Calculated properties

According to r2SCAN+D4, h-yttrium indate has a volume of 13.9 Å³/atom. When it is measured, the volume is 13.86 Å³/atom (diffraction).